DFT results

PBEsol+DMFT predicts that Sc$_{2}$Ru$_{3}$Co (R$\bar{3}$m, #166) (+2% strain along the [0001] axis, no transverse cell relaxation) has a calculated band gap of 0.00 eV.
r²SCAN predicts that K$_{2}$Zn$_{3}$Cd$_{5}$P$_{2}$As$_{4}$ (Fmm2, #42) has a calculated band gap of 0.59 eV.
PBEsol predicts that MgAgGaTe3 (Cm) has a calculated band gap of 0.21 eV.
HSE06 predicts that HfCu$_{4}$Zn (F$\bar{4}$3m, #216) (-1.5% uniaxial strain parallel to [110]) has a calculated band gap of 0.00 eV.
As measured, CdSe0.8Te0.2 (alloy, P63mc) has a band gap of 1.56 eV (film, optical absorption). HSE06 gives Cd$_{5}$Se$_{4}$Te (I4/mmm, #139) a calculated band gap of 0.00 eV.
B3LYP gives PbCd3S4 (Pm) a calculated band gap of 2.00 eV.
HSE06 predicts that SrMg₃PbN₄ (Cm) has a calculated band gap of 1.36 eV.
HSE12s predicts that Fe$_{3}$Co$_{3}$Cu$_{4}$ (P3m1, #156) (cell parameters taken from Fe$_{3}$Co$_{3}$Pd$_{4}$) has a calculated band gap of 0.00 eV.
HSE06 predicts that La$_{2}$PdAs$_{2}$ (P6$_{3}$/mmc, #194) (+3% (0001) biaxial strain, out-of-plane dimension fixed) has a calculated band gap of 0.00 eV.
PBEsol gives Mo$_{7}$Cu (I4/mmm, #139) (cell parameters taken from V$_{7}$Cu) a calculated band gap of 0.00 eV.
DD-RSH-CAM gives RbLi2BiCl6 (R-3) a calculated band gap of 6.34 eV.
DD-RSH-CAM predicts that NaNbWO$_{6}$ (P$\bar{4}$2$_{1}$m, #113) has a calculated band gap of 4.94 eV.
HSE06 predicts that CoNi$_{2}$Al$_{3}$ (P$\bar{3}$m1, #164) has a calculated band gap of 0.00 eV.
As measured, unstrained TiO2 (anatase, I41/amd) has a band gap of 3.2 eV. GFN1-xTB (tight binding) predicts that ramsdellite TiO2 (Pnma) (+2% biaxial strain in the (100) plane, other dimensions held) has a calculated band gap of 2.00 eV.
r²SCAN predicts that CaMnPH (P6$_{3}$mc, #186) (cell parameters taken from CaCdPH) has a calculated band gap of 0.31 eV.
LDA predicts that Mn2Mo2Cr3Ru (Pmmm) has a calculated band gap of 0.00 eV.